## RbMo2SbO8 (P2/c)
r2SCAN+rVV10 results
pressure dependence of the mean index of refraction d⟨n⟩/dP: 43.11 10⁻³ per GPa
max. stress optical coefficient (SOC): 65.46 per TPa
maximum M2 (longitudinal acoustic mode): 188.2 10⁻¹⁵ s³/kg
max. Brillouin FOM (n⁷p²/ρv): 2342.3 10⁻⁹ m² s/kg

## Pb3(BO3)2 (R-3c)
r²SCAN results
remark: without LO-TO splitting
highest Γ-point phonon frequency: 1191 cm⁻¹

## CaNi2Ge2 (I4/mmm)
phonons alone in r2SCAN, at 300 K results
r2SCAN electron mean free path at 300 K: 6.1 nm

## Th2N2Te (I4/mmm)
a calculation of effective masses (r2SCAN on HSE06's structure, without spin-orbit coupling) results
smallest principal effective mass of holes: 0.40 m0
largest principal effective mass of holes: 1.03 m0
energy separation to the next band at the valence band maximum: 0.00 eV
smallest splitting between the lowest and next conduction bands near the conduction band minimum: 0.48 eV
minimum energy spacing between the highest and second-highest valence bands near the band edge: 0.00 eV
larger of the average electron and hole effective masses in r2SCAN: 0.80 m0

## KAg3Se2 (P-3m1)
HSE06 results
calculated bandgap: 2.36 eV
measured: KAg3Se2 (C2/m): optical gap 1.0 eV (roughly, an indirect gap, at an unstated temperature, by UV–vis spectroscopy)

## Zr3Re4Os5 (P3m1)
time-dependent LDA results
energy loss at the strongest EEL peak by time-dependent density functional theory: 24.5 eV

## Zn2SbBF4 (P212121)
r2SCAN+rVV10 results
formation enthalpy: -2.02 eV atom⁻¹

## LaOI (P4/nmm)
optB86b-vdW results
formation enthalpy: -2.92 eV atom⁻¹

## Li2AuAlAs2 (Ibam)
r2SCAN+rVV10 results
remark: without LO-TO splitting
highest Γ-point phonon frequency: 359 cm⁻¹

## W(BO3)2 (P-3)
r2SCAN+rVV10 results
remark: without LO-TO splitting
highest Γ-point phonon frequency: 1216 cm⁻¹

## K2GeF6 (P-3m1)
r2SCAN+rVV10 results
εs: 5.7

## Hg2CdCl4 (C2/m)
DD-RSH-CAM with spin-orbit coupling results
calculated bandgap: 4.91 eV

## KTe3 (Cmcm), wavelength: 633, thickness: 10
PBE, from the optical spectrum results
plasma frequency ωp of the free electrons: 7.12 eV

## RbI3 (C2/m)
rev-vdW-DF2 results
calculated bandgap: 0.25 eV

## Y4N2S3 (C2/m)
r2SCAN+rVV10 results
largest principal effective mass of holes: 3.92 m0
energy separation to the next band at the valence band maximum: 0.88 eV
smallest splitting between the lowest and next conduction bands near the conduction band minimum: 1.09 eV
minimum energy spacing between the highest and second-highest valence bands near the band edge: 0.65 eV
limited electron density-of-states effective mass: 1.36 m0

## Zn4P2Se (I-4m2), gap: HSE06, wavelength: 589, thickness: 500
r²SCAN results
calculated Kane parameter Ep for the transition across the lowest direct bandgap: 1.86 eV

## ZrTaTcOs (F-43m)
r²SCAN results
net spin moment: 0.00 μ_B/atom

## Hg2GeSe2S2 (P21)
r²SCAN results
electron band mass: 0.15 m0

## SnGeO4 (Cmmm)
HSE06 results
net spin moment: 0.00 μ_B/atom

## Pb6MoO6(BO3)2 (Cmcm)
r2SCAN+rVV10 results
max. Brillouin FOM (n⁷p²/ρv): 671 10⁻⁹ m² s/kg
pressure dependence of the mean index of refraction d⟨n⟩/dP: 26.33 10⁻³ per GPa
max. stress optical coefficient (SOC): 15.7 per TPa
maximum M2 (longitudinal acoustic mode): 53.5 10⁻¹⁵ s³/kg

## Cs2PtS2 (Immm)
HSE06 results
calculated bandgap: 2.35 eV

## CuInSi2As4 (P-42m)
HSE06 results
calculated bandgap: 0.40 eV

## Na2PdH4 (I4/mmm)
r²SCAN results
net spin moment: 0.00 μ_B/atom

## AgP6I (P-1)
r2SCAN, averaged at 300 K results
⟨mh*⟩: 0.64 m0